DFT results

Al₂Si₂O₇ in C2/c by r2SCAN → density 3.19 g/cc, energy relative to competing phases 8 meV/atom, cohesive energy (E_coh) 6.46 eV/atom; vs measured: Al2Si2O7 (metakaolinite): density = 2.6 g/cm³ (298 K)
Ti₃Ta₂C₄ in C2/m, (201) face by r2SCAN → surface energy per unit area 2.67 J/m²
P4S5 in P21, wavelength: 1064 by at 1064 nm, r2SCAN carried to HSE06's gap by Miller's rule → maximum phase-matched effective nonlinear coefficient at 1064 nm 8.58 pm/V, phase-matched figure of merit d_eff²/n³ at 1064 nm 6.85 pm²/V², orientationally averaged second-order non-linear coefficient d for a 1064 nm pump 10.39 pm/V, maximum SHG coefficient d for parallel pump and harmonic polarizations at 1064 nm 16.39 pm/V
Ca3Ge2As4 in P21/c by r2SCAN, of the electrons alone, at long wavelengths → n_max − n_min 0.216, n 3.220
zinc-blende CuCl in F-43m by HSE06 → calculated minimum direct energy gap 2.35 eV, density 4.06 g/cc, energy relative to competing phases -87 meV/atom; vs measured: band gap = 3.4 eV, density = 4.14 g/cm³ (γ, zincblende)
lanthanum zirconium oxide pyrochlore, (110) face by r2SCAN → surface energy per unit area 1.34 J/m²
NaBi3O4Cl2 in Amm2 by HSE06 → calculated minimum direct energy gap 3.69 eV; vs measured: NaBi3O4Cl2 (alloy, I4/mmm): band gap = 3.04 eV (UV-vis diffuse reflectance)
Tb₃Dy₂Te₆ in C2/m by r2SCAN+rVV10 (remark: 4f moments left out) → net magnetization 0.00 μB per atom